DFT results

| Formula | Symmetry | Method | Result | lab value |
|---|---|---|---|---|
| Ag1 Au1 C2 Zr4 | Amm2, no. 38 | r2SCAN meta-GGA | elastic stiffness constant C<sub>11</sub> 296 GPa; elastic stiffness constant C<sub>12</sub> 84.4 GPa; elastic stiffness constant C<sub>13</sub> 107 GPa; elastic stiffness constant C<sub>22</sub> 281 GPa; elastic stiffness constant C<sub>23</sub> 89.9 GPa; elastic stiffness constant C<sub>33</sub> 239 GPa | - |
| Ca2 Ge4 Mg1 Ni3 | P-4m2, no. 115 | r2SCAN meta-GGA | unscreened free-electron (Drude) plasma energy 4.80 eV; lowest bare plasma energy over all polarisations 3.82 eV; ħω of the lowest plasmon 15.05 eV; plasmonic FOM (−Re ε/Im ε) at 633 nm 0.55; percentage of solar radiation absorbed by an opaque slab 39 %; visible transmittance T<sub>vis</sub> at a film thickness of 10 nm 43 % | - |
| Cl2 I1 Tl1 | P6<sub>3</sub>/mmc, no. 194 | r2SCAN+rVV10 | calculated direct gap E<sub>g</sub>^dir 2.39 eV; calculated band-gap energy (incl. SOC) 2.07 eV | - |
| Ag2 Co3 O14 P4 | P-1, no. 2 | r2SCAN+U | V/N 11.4 Å³/atom | volume = 11.50 Å³/atom (diffraction) |
| Pt4GaAl | Cmcm | r2SCAN meta-GGA | mean Bader atomic volume of platinum 18.5 Å3; mean Bader atomic volume of gallium 10.5 Å3; mean Bader atomic volume of aluminum 5.0 Å3 | - |
| Fe12 La2 P7 | Pm, no. 6 | r2SCAN meta-GGA | g(E<sub>F</sub>) 0.47 per eV per atom | - |
| Fe1 La1 O4 Sr1 | I4mm, no. 107 | HSE06 hybrid DFT | calculated direct gap E<sub>g</sub>^dir 3.59 eV | - |
| As1 In2 Sr1 | Amm2, no. 38 | r2SCAN+rVV10 | lightness in the CIE L*a*b* color space 77; a* (CIELAB colour) 0.00; CIELAB yellow-blue coordinate b* -3; C*<sub>ab</sub> 3 | - |
| Au4 Cu2 Ga1 Sb1 | R-3m, no. 166 | r2SCAN meta-GGA | electronic density of states N(E<sub>F</sub>) with SO coupling 0.30 per eV per atom | - |
| Ba1 Cu1 P1 | P2<sub>1</sub>3, no. 198 | r2SCAN with spin–orbit coupling | SOC-induced valence-band spin splitting 7 meV; CB spin splitting 22 meV | - |
| Hg1 S2 Ta1 | R-3m, no. 166 | r2SCAN+rVV10 | 400–700 nm absorption cross section per volume of a sphere in water in the small-particle limit 20 μm²/μm³; 700–1350 nm absorption cross section per volume of a sphere in water in the small-particle limit 6.4 μm²/μm³ | - |
| Bi3 In3 La2 | Pmmm, no. 47 | r2SCAN+rVV10 | imaginary dielectric function ε<sub>2</sub> (interband only) at 3 eV 13; imaginary dielectric function ε<sub>2</sub> (interband only) at 5 eV 6.7 | - |
| Ca2CmSbO6 | Pc | r2SCAN meta-GGA | energy above hull (E<sub>hull</sub>) 0.0 meV per atom; E<sub>coh</sub> 5.61 eV per atom; density 6.77 g/cm3; net magnetisation 7 μB per formula unit; formation energy E<sub>f</sub> calculated with spin–orbit coupling (SOC) -2.848 eV per atom | - |
| ZrFe6Ge6 | P6/mmm | r2SCAN meta-GGA | percentage of solar radiation absorbed by an opaque slab 45 %; visible transmittance T<sub>vis</sub> at a film thickness of 10 nm 20 %; spectral width of the hyperbolic regime 0.00 eV; average interband ε₂ between 800 and 2500 nm 43 | - |
| C<sub>16</sub>H<sub>17</sub>ClO<sub>6</sub> | C2, no. 5 | r2SCAN+rVV10 shifted to the HSE06 gap | lowest photon energy with direct absorption coefficient α<sub>dir</sub> ≥ 1 μm⁻¹ 4.93 eV; calculated E<sub>onset</sub> − E<sub>g</sub> 0.04 eV; lowest photon energy with direct absorption coefficient α<sub>dir</sub> ≥ 10 μm⁻¹ 4.99 eV; direct-transition absorption coefficient α(589 nm) 0.00 per μm; theoretical maximum power conversion efficiency of a 0.5 μm thick solar cell from direct absorption 0.0 % | - |
| C32H30CoN2O10 | P-1 | r2SCAN+rVV10 | shear modulus G 5.8 GPa; elastic modulus 15.8 GPa; Poisson's ratio ν 0.35; density 1.56 g/cm3; bulk modulus B 13.7 GPa; elastic anisotropy (universal index) 3.8 | - |